r²SCAN+D3(BJ) gives C₁₀H₄N₂S₂ (P2₁/c, #14) a lattice constant a of 3.818 Å, a lattice constant b of 9.744 Å, a lattice constant c of 11.79 Å, a density of 1.639 g/cm³, a mean distance to the nearest neighbour of 1.238 Å and a β of the conventional cell of 92.39 °. When it is measured, a = 3.908, b = 9.883, c = 12.009 Å (single crystal, 293 K, single-crystal X-ray diffraction, on the paper's own axes).

GGA-PBEsol predicts that LiTaO3 (Pnma) has a lattice constant a of 5.072 Å, a lattice constant b of 8.534 Å, a lattice constant c of 4.693 Å, a density of 7.712 g/cm³ and a mean distance to the nearest neighbour of 1.927 Å. Experiment gives LiTaO3 (trigonal, R3c) a density of 7.45 g/cm³ (single crystal, 298 K).

r²SCAN predicts that C49 ZrSi₂ has a lattice constant a of 3.688 Å, a lattice constant b of 14.87 Å, a lattice constant c of 3.665 Å, a density of 4.870 g/cm³, a mean distance to the nearest neighbour of 2.571 Å and a shortest distance from Zr to its first shell of neighbours of 2.723 Å. Experiment gives it a = 3.706, b = 14.735, c = 3.672 Å (diffraction, on the paper's own axes) and a density of 4.88 g/cm³ (orthorhombic, theoretical density).

r²SCAN gives Ga₂In₂P₃As (P3m1, #156) a lattice constant a of 4.034 Å, a lattice constant c of 13.39 Å, a density of 4.724 g/cm³ and a mean distance to the nearest neighbour of 2.457 Å.

r²SCAN gives Ta2NbMo3 (I4/mmm) a lattice constant a of 4.549 Å, a lattice constant c of 19.35 Å, a density of 12.32 g/cm³, a mean distance to the nearest neighbour of 2.785 Å, a shortest distance from Nb to its first shell of neighbours of 2.786 Å and a longest distance from Nb to its first shell of neighbours of 2.789 Å.

r²SCAN predicts that PbSi₅ (Fmm2, #42) (at 1 GPa) has a lattice constant a of 3.964 Å, a lattice constant b of 9.572 Å, a lattice constant c of 30.10 Å, a density of 4.044 g/cm³, a mean distance to the nearest neighbour of 2.396 Å and a shortest distance from Pb to its first shell of neighbours of 2.594 Å.

GGA-PBEsol gives MnH₂ (I4/mmm, #139) (at 5 GPa) (remark: not the ground state) a lattice constant a of 2.872 Å, a lattice constant c of 3.979 Å, a density of 5.765 g/cm³, a mean distance to the nearest neighbour of 1.747 Å, a shortest distance from H to its first shell of neighbours of 1.747 Å and a longest distance from H to its first shell of neighbours of 1.747 Å.

r²SCAN gives AgAuZr₂ (Pmma, #51) a lattice constant a of 4.963 Å, a lattice constant b of 4.962 Å, a lattice constant c of 6.475 Å, a density of 10.15 g/cm³ and a mean distance to the nearest neighbour of 2.878 Å.

HSE06+D3 predicts that ZrHf₂Se₆ (R3̄, #148) has a lattice constant a of 6.492 Å, a lattice constant c of 19.00 Å, a density of 6.625 g/cm³ and a mean distance to the nearest neighbour of 2.663 Å.

r²SCAN gives Al₆Ni₅ (Immm, #71) (ε_biax = -1% in the (001) plane) a lattice constant a of 3.959 Å, a lattice constant b of 5.703 Å, a lattice constant c of 12.00 Å, a density of 5.583 g/cm³, a mean distance to the nearest neighbour of 2.441 Å and a shortest distance from Ni to its first shell of neighbours of 2.422 Å.

HSE06+D3 gives C₆H₆IP (P2₁/m, #11) ([010] axis strained uniaxially by -0.8%) a lattice constant a of 7.219 Å, a lattice constant b of 6.974 Å, a lattice constant c of 7.767 Å, a density of 2.009 g/cm³, a mean distance to the nearest neighbour of 1.247 Å and a shortest distance from P to its first shell of neighbours of 1.717 Å.

GGA-PBEsol predicts that TiCdMg2 (P4/mmm) has a lattice constant a of 4.201 Å, a lattice constant c of 4.354 Å, a density of 4.515 g/cm³ and a mean distance to the nearest neighbour of 2.970 Å.

r²SCAN predicts that RuScHf (Pmmm, #47) ([010] axis strained uniaxially by +1.5%) has a lattice constant a of 4.541 Å, a lattice constant b of 4.657 Å, a lattice constant c of 10.68 Å, a density of 9.542 g/cm³, a mean distance to the nearest neighbour of 2.813 Å and a shortest distance from Sc to its first shell of neighbours of 2.736 Å.

r²SCAN predicts that a 2D sheet of CuCl₂ (uniaxially strained in-plane by +1.2%, normal to a shortest lattice vector) has a lattice constant a of 3.301 Å, a lattice constant b of 6.976 Å, a mean distance to the nearest neighbour of 2.277 Å, a height between the outermost atoms of 2.712 Å, a shortest distance from Cl to its first shell of neighbours of 2.277 Å and a longest distance from Cl to its first shell of neighbours of 2.277 Å.

r²SCAN predicts that SnGeSi₃ (Imm2, #44) has a lattice constant a of 4.029 Å, a lattice constant b of 20.14 Å, a lattice constant c of 5.724 Å, a density of 3.941 g/cm³ and a mean distance to the nearest neighbour of 2.423 Å.

r²SCAN predicts that SnZrHfO₆ (P3m1, #156) has a lattice constant a of 3.554 Å, a lattice constant c of 8.937 Å, a density of 8.229 g/cm³ and a mean distance to the nearest neighbour of 2.185 Å.

r²SCAN predicts that IrLa₄O₇ (C2/m, #12) has a lattice constant a of 13.58 Å, a lattice constant b of 3.948 Å, a lattice constant c of 9.486 Å, a density of 7.668 g/cm³, a mean distance to the nearest neighbour of 2.224 Å and a β of the conventional cell of 132.9 °.

HSE gives LiBSe₂ (I4̄2d, #122) a lattice constant a of 5.649 Å, a lattice constant c of 8.806 Å, a density of 4.153 g/cm³, a mean distance to the nearest neighbour of 2.184 Å, a shortest distance from Li to its first shell of neighbours of 2.532 Å and a longest distance from Li to its first shell of neighbours of 2.532 Å.

GGA-PBEsol predicts that AuLaOS (Cmme, #67) has a lattice constant a of 5.793 Å, a lattice constant b of 5.794 Å, a lattice constant c of 8.950 Å, a density of 8.489 g/cm³ and a mean distance to the nearest neighbour of 2.364 Å.

r²SCAN predicts that Cu₃Se₂ (R32, #155) (at 4 GPa) has a lattice constant a of 6.179 Å, a lattice constant c of 7.281 Å, a density of 7.213 g/cm³, a mean distance to the nearest neighbour of 2.426 Å, a shortest distance from Cu to its first shell of neighbours of 2.426 Å and a longest distance from Cu to its first shell of neighbours of 2.610 Å. In experiments on Cu3Se2 (umangite, P-421m) at ambient pressure, the density is 6.604 g/cm³ (X-ray density).

r²SCAN predicts that Ti₃Se (Cmcm, #63) has a lattice constant a of 3.410 Å, a lattice constant b of 9.534 Å, a lattice constant c of 8.014 Å, a density of 5.674 g/cm³ and a mean distance to the nearest neighbour of 2.589 Å.

HSE gives ZnCd₂Pb₂Se₅ (Cm, #8) a lattice constant a of 13.79 Å, a lattice constant b of 4.283 Å, a lattice constant c of 11.96 Å, a density of 5.913 g/cm³, a mean distance to the nearest neighbour of 2.620 Å and a β of the conventional cell of 119.1 °.

GGA-PBEsol predicts that NpH3 (P-3m1) (+3.6% biaxial strain in the (0001) plane) has a lattice constant a of 3.742 Å, a lattice constant c of 6.436 Å, a density of 10.21 g/cm³, a mean distance to the nearest neighbour of 2.056 Å, a shortest distance from H to its first shell of neighbours of 1.949 Å and a longest distance from H to its first shell of neighbours of 2.507 Å. In experiments on unstrained NpH3 (P-3c1), the density is 9.64 g/cm³ (298 K).

HSE predicts that Mg3Sn3Se2Te4 (C2/m) (+3% uniaxial strain along [001]) has a lattice constant a of 18.50 Å, a lattice constant b of 4.252 Å, a lattice constant c of 8.898 Å, a density of 5.372 g/cm³, a mean distance to the nearest neighbour of 2.886 Å and a shortest distance from Te to its first shell of neighbours of 2.921 Å.

r²SCAN gives SiGe₇ (P4̄m2, #115) (at 4.5 GPa) a lattice constant a of 3.921 Å, a lattice constant c of 11.07 Å, a density of 5.236 g/cm³, a mean distance to the nearest neighbour of 2.394 Å, a shortest distance from Ge to its first shell of neighbours of 2.373 Å and a longest distance from Ge to its first shell of neighbours of 2.411 Å.

HSE gives TaNaF₆ (Fm3̄m, #225) (ε_biax = +2% in the (111) plane) a lattice constant a of 8.451 Å, a density of 3.503 g/cm³, a mean distance to the nearest neighbour of 1.958 Å, a shortest distance from Ta to its first shell of neighbours of 1.907 Å, a longest distance from Ta to its first shell of neighbours of 1.907 Å and a strain normal to the (111) plane of -2.694 %. When unstrained TaNaF6 (Fm-3m) is measured, a = 8.28 Å (powder X-ray diffraction).

HSE06+D3 predicts that phenanthrene (C₁₄H₁₀) (at 3 GPa) has a lattice constant a of 7.888 Å, a lattice constant b of 5.638 Å, a lattice constant c of 8.933 Å, a density of 1.497 g/cm³, a mean distance to the nearest neighbour of 1.133 Å and a shortest distance from H to its first shell of neighbours of 1.077 Å. Experimentally, C14H10 (P21) has a = 8.474, b = 6.172, c = 9.48 Å (299 K, X-ray diffraction, on the paper's own axes).

r²SCAN predicts that In₂Ni₃AgZr₂ (P4̄m2, #115) ([001] axis strained uniaxially by +1.5%) has a lattice constant a of 4.460 Å, a lattice constant c of 6.608 Å, a density of 8.795 g/cm³, a mean distance to the nearest neighbour of 2.736 Å, a shortest distance from Ni to its first shell of neighbours of 2.697 Å and a longest distance from Ni to its first shell of neighbours of 3.304 Å.

r²SCAN predicts that Nb₂Mg₃O₈ (C2/m, #12) ([100] axis strained uniaxially by -1%) has a lattice constant a of 10.37 Å, a lattice constant b of 6.085 Å, a lattice constant c of 5.168 Å, a density of 4.223 g/cm³, a mean distance to the nearest neighbour of 1.905 Å and a shortest distance from Mg to its first shell of neighbours of 2.064 Å.

r²SCAN gives W4IrRhAl6 (P-3m1) a lattice constant a of 5.064 Å, a lattice constant c of 7.752 Å, a density of 11.50 g/cm³ and a mean distance to the nearest neighbour of 2.536 Å.

HSE gives MgAg2SnSe4 (I-42m) (-1.5% biaxial strain in the (110) plane) a lattice constant a of 5.943 Å, a lattice constant c of 12.30 Å, a density of 5.159 g/cm³, a mean distance to the nearest neighbour of 2.570 Å, a shortest distance from Se to its first shell of neighbours of 2.539 Å and a longest distance from Se to its first shell of neighbours of 2.648 Å.

HSE06+D3 gives C11H12FIN4O3 (P1) a lattice constant a of 5.564 Å, a lattice constant b of 6.891 Å, a lattice constant c of 9.023 Å, a density of 2.019 g/cm³ and a mean distance to the nearest neighbour of 1.175 Å. Experiment gives C11H12FIN4O3 (P1) a = 5.26, b = 7.157, c = 9.013 Å (single crystal, 293 K, single-crystal X-ray diffraction, on the paper's own axes).